When FeWP2 in P63/mmc is calculated with DFT (PBEsol) (remark: doubtful: the average over energy may be far from the value at the Fermi level itself, and can even change the other way), the DOS within ~0.4 eV of EF is 0.701 states/eV per atom.
We ran DFT (PBEsol) on HfZrTi2Pd4Cu4Zn4 in No. 121 and found that its DOS within ~0.4 eV of EF is 0.643 states/eV per atom.
When Pt3Ni5Ge3Si5 in No. 8 (at p = 9 GPa) is calculated with mBEEF, the DOS within ~0.4 eV of EF is 0.284 states/eV per atom.
When MnFe5CoGe in Pm is calculated with DFT (PBEsol), the DOS within ~0.4 eV of EF is 0.987 states/eV per atom, the DOS spin polarization near EF is -0.65 % and the largest atomic spin magnetic moment is 2.366 μ_B.
When LaIrSbO6 in No. 149 is calculated with optB88-vdW, the DOS within ~0.4 eV of EF is 0.504 states/eV per atom, the DOS spin polarization near EF is -37.79 % and the largest atomic spin magnetic moment is 0.583 μ_B.
Measurements on CoPt3 (Pm-3m) find an ordered moment of 1.64 μB (for Co, polarized neutron diffraction). We ran DFT (LDA) on CoPt3 in No. 12 (ferromagnetic alignment) and found that its DOS within ~0.4 eV of EF is 1.279 states/eV per atom, its DOS spin polarization near EF is -27.76 % and its largest atomic spin magnetic moment is 1.861 μ_B.
When Nb5Si3 in No. 140 (uniaxial [100] strain of -1.5%) is calculated with DFT (PBEsol), the DOS within ~0.4 eV of EF is 0.425 states/eV per atom, the E(ε) − E(0) is 3.934 meV/atom and the axial stress under uniaxial loading (tensile positive) is -5.377 GPa.
When La10Ag8ZnCu in No. 139 is calculated with r2SCAN+SOC, the DOS within ~0.4 eV of EF is 0.967 states/eV per atom.
We ran DFT (PBEsol) on FeCoAl2 in No. 123 (ordering with P4/mmm symmetry, 33% of pairs unlike) and found that its DOS within ~0.4 eV of EF is 0.772 states/eV per atom, its DOS spin polarization near EF is -40.33 %, its largest atomic spin magnetic moment is 0.596 μ_B, its E_MAE (easy axis > 0) is 0.000 meV/atom, its magneto-crystalline anisotropy energy (MAE) per volume (positive values favour an easy axis) is -0.001 MJ/m³ and its atomic orbital magnetic moment (most magnetic element) is 0.031 μ_B.
When FeIr3 in Pm-3m (+2.25% uniaxial strain along [110], other dimensions held) is calculated with OFR2, the DOS within ~0.4 eV of EF is 1.040 states/eV per atom and the largest atomic spin magnetic moment is 2.743 μ_B.
We ran MS-PBEl on Ti3O in No. 155 and found that its DOS within ~0.4 eV of EF is 0.687 states/eV per atom.
We ran DFT (PBEsol) on Y4SnPTe2 in No. 65 (ordering with P2/m symmetry, 62% of pairs unlike) and found that its DOS within ~0.4 eV of EF is 0.388 states/eV per atom and its energy relative to the P2/m ordering with 46% unlike pairs is 38.91 meV/atom.
In experiments on unstrained Co (phase not stated), the ordered moment is 1.71 μB (for Co, spin moment, 3d plus 4s, neutron diffraction). When epsilon-Co in No. 213 (-4.5% equibiaxial strain in (110)) is calculated with hybrid DFT (HSE06), the DOS within ~0.4 eV of EF is 0.325 states/eV per atom, the DOS spin polarization near EF is -42.90 % and the largest atomic spin magnetic moment is 2.041 μ_B.
When LaAg2AlPb in No. 107 (ordering with I4mm symmetry, 50% of pairs unlike) is calculated with DFT (PBEsol), the DOS within ~0.4 eV of EF is 0.424 states/eV per atom.
When Cr2RuPt in No. 47 is calculated with DFT (r2SCAN), the DOS within ~0.4 eV of EF is 1.017 states/eV per atom.
When W7Rh6 in No. 166 is calculated with DFT (r2SCAN), the DOS within ~0.4 eV of EF is 0.701 states/eV per atom.